GGA-PBEsol gives Ag<sub>3</sub>Nb<sub>5</sub> in Cmm2, orthorhombic a volume of 17 Å³/atom. SG4 gives LuPt2Al2 in P4/nmm (-1% uniaxial strain along [110]) a volume of 17 Å³/atom. MACE-MPA-0 (machine-learned potential) gives Co<sub>3</sub>PdPt in Imm2, orthorhombic a volume of 13 Å³/atom. GGA-PBEsol gives ordered TiIn<sub>0.5</sub>Al<sub>0.5</sub> in P4/mmm, tetragonal (biaxially strained by +1.6% in the (100) plane) a volume of 17 Å³/atom. HSE predicts that SrTa<sub>2</sub>O<sub>6</sub> (strontium metatantalate) in C2/m, monoclinic has a volume of 15 Å³/atom. Measurements on SrTa2O6 (Pnma) find a volume of 13.12 Å³/atom (diffraction). r²SCAN+rVV10 gives Hf2CoCu3Al2 in P3m1 a volume of 15 Å³/atom. WC predicts that MgN<sub>4</sub>Sn<sub>3</sub> in I4/mmm, tetragonal has a volume of 13 Å³/atom. GGA-PBEsol predicts that Mg2Y6N in Fm-3m has a volume of 26 Å³/atom. rev-vdW-DF2 predicts that PF<sub>3</sub> (trifluorophosphine) in P6<sub>3</sub>, hexagonal (at 4 GPa) has a volume of 13 Å³/atom. PET-MAD-S 1.6 (machine-learned potential) gives Cu3AsSe4 in Pc a volume of 21 Å³/atom. r²SCAN predicts that CdPb<sub>3</sub>S<sub>4</sub> in Pmn2<sub>1</sub>, orthorhombic has a volume of 25 Å³/atom. PET-OMat-S (machine-learned potential) gives Al<sub>5</sub>Co<sub>2</sub>Pt in I4/mmm, tetragonal a volume of 13 Å³/atom. rSCAN gives rock-salt indium(III) phosphide a volume of 21 Å³/atom. Experimentally, InP (F-43m) has a volume of 25.41 Å³/atom (diffraction). GGA-PBEsol gives BiO<sub>3</sub>Sr in P2<sub>1</sub>/c, monoclinic a volume of 15 Å³/atom. Experimentally, it has a volume of 15.38 Å³/atom (diffraction). GFN1-xTB (tight binding) predicts that simple cubic silicon (biaxially strained by +1.5% in the (001) plane) has a volume of 18 Å³/atom. Experimentally, unstrained Si (Fd-3m) has a volume of 20.02 Å³/atom (diffraction). r²SCAN gives CaCoLa<sub>2</sub>O<sub>6</sub> in R-3, rhombohedral a volume of 13 Å³/atom.